We ran PET-OMat-S (machine-learned potential) on HgCdZn2Te4 (P-4m2) and found that its V/N is 33 Å³ per atom.

When InAl$_{3}$Sb$_{2}$As$_{2}$ (#8) is calculated with MACE-MPA-0 (machine-learned potential), the V/N is 28 Å³ per atom.

When KHg$_{2}$InSe$_{4}$ (#23) is calculated with LDA (remark: doubtful: it relaxed to a cell whose proportions differ from the given one's by over 8%), the V/N is 28 Å³ per atom.

When Ga9NAs8 (P31m) (+2.4% biaxial strain in the (10-10) plane) is calculated with r2SCAN+rVV10, the V/N is 22 Å³ per atom.

We ran PET-OMat-S (machine-learned potential) on BaZrF$_{6}$ (barium hexafluorozirconate) (#67) (-1.5% biaxial strain in the (001) plane) and found that its V/N is 15 Å³ per atom. Experiment gives unstrained BaZrF6 (Cmme) a volume of 15.02 Å³/atom (293 K, diffraction).

We ran PET-OMat-S (machine-learned potential) on B2 IrAl (Pm-3m) and found that its V/N is 14 Å³ per atom.

We ran HSE06+D3(BJ) on Cd4Br5Cl3 (Pm) and found that its V/N is 27 Å³ per atom.

We ran PBEsol on SnSi$_{7}$ (#8) and found that its V/N is 22 Å³ per atom.